DFT results

Within HSE06@PBE, a (101)-oriented surface of zinc gallium sulfide (I-42m, #121) (d_slab = 9.3 Å) is found to have a calculated smallest valence-to-conduction band gap at the same k-point of 3.203 eV.
Within r²SCAN, a slab cut parallel to the (11-20) plane of lithium indium sulfide (film thickness ~8 Å, plane indexed on the ordered lattice) is found to have a calculated smallest valence-to-conduction band gap at the same k-point of 3.018 eV.
Within HSE, a (11-20)-oriented surface of KS2Y (R-3m, #166) (d_slab = 6.1 Å) is found to have a calculated smallest valence-to-conduction band gap at the same k-point of 2.849 eV.
Within HSE06@PBE, a (11-20)-oriented surface of Al2AsGaP2 (P3m1, #156) (d_slab = 5.9 Å) is found to have a calculated smallest valence-to-conduction band gap at the same k-point of 1.141 eV.
Within HSE06@PBE, a (010)-oriented surface of As2Ga3P (Imm2, #44) (d_slab = 5.9 Å) is found to have a calculated smallest valence-to-conduction band gap at the same k-point of 1.470 eV.
A (11-20)-oriented surface of Al2NP (R3m, #160) (d_slab = 6.9 Å) was studied in GGA-PBEsol, where its calculated smallest valence-to-conduction band gap at the same k-point equals 1.337 eV.
A (010)-oriented surface of Ba2LaNbO6 (C2/m, #12) (d_slab = 6.1 Å) was studied in GGA-PBE, where its calculated smallest valence-to-conduction band gap at the same k-point equals 2.854 eV.
Within PBE+D3, a 2D form of stannous oxide (Pmn21, #31) (thickness of 2 layers) is found to have a calculated smallest valence-to-conduction band gap at the same k-point of 2.286 eV. In the lab, bulk SnO (P4/nmm) shows a smallest direct gap of 2.27 eV.
Mg5Zn2O7 (C2/m) was studied in GGA-PBEsol, where its calculated smallest valence-to-conduction band gap at the same k-point equals 3.356 eV.
Li2NbO6Ta (R-3, #148) was studied in HSE06@PBE, where its calculated smallest valence-to-conduction band gap at the same k-point equals 4.913 eV.
A (010)-oriented surface of GeSi3 (Pmc21, #26) (20.1 Å thick hydrogen-passivated film) was studied in r²SCAN, where its calculated smallest valence-to-conduction band gap at the same k-point equals 0.769 eV.
Within HSE06@PBE, AlAs3GaIn (Imm2, #44) is found to have a calculated smallest valence-to-conduction band gap at the same k-point of 1.194 eV.
The (010) surface of TaVO5 (P21/m) (3.7 Å film) was studied in r2SCAN+rVV10, where its calculated smallest valence-to-conduction band gap at the same k-point equals 2.265 eV.
Within r2SCAN+D4, LiCl (P63mc) is found to have a calculated smallest valence-to-conduction band gap at the same k-point of 6.629 eV. Experiment gives LiCl (NaCl structure, Fm-3m) a band gap of 9.4 eV.
A (11-20)-oriented surface of NaSScTe (R3m, #160) (d_slab = 6.0 Å) was studied in GGA-PBEsol, where its calculated smallest valence-to-conduction band gap at the same k-point equals 0.907 eV.
Within GLLB-SC, a sheet of HfS3 (P21/m) (1 layer) is found to have a calculated smallest valence-to-conduction band gap at the same k-point of 2.107 eV. When HfS3 (monoclinic ZrSe3-type, P21/m) is measured, the smallest direct gap is 2.3 eV (nanostructure, UV-vis-NIR absorption).